First-principles data

formula	space group	system	theory	remark	volume [Å³/atom]	observed
monoclinic Mg2SiGeO6	#8	-	r2SCAN	-	10.4	-
MoNbSe4	P-6m2	-	PBE+D3(BJ)	-	20.4	-
monoclinic Ta5NbN3	#8	biaxially strained by -2% in the (001) plane	r2SCAN	-	13.0	-
orthorhombic SrInGa	#62	-	PBEsol	-	25.8	-
trigonal Zr2Pt3Se10	#164	-	PBE+D3(BJ)	-	21.7	-
monoclinic TiGeSiO6	#3	-	r2SCAN	-	16.6	-
cubic Co2ReGa	#225	-	LDA	doubtful	11.9	-
trigonal ordered Mg0.5Zn0.5O	#156	biaxially strained by +2% in the (11-20) plane	LDA	-	11.7	-
beta-PtAl	-	-	LDA	-	14.0	-
NaLi2CuTiSe4	P-42m	-	PET-OMat-S (machine-learned potential)	-	25.1	-
spinel magnesium thioaluminate	-	-	LDA	-	18.5	MgAl2S4 (Pnma): volume = 19.10 Å³/atom (diffraction)
monoclinic Ge4S2SeTe	#6	biaxially strained by +2% in the (001) plane	LDA	-	22.4	-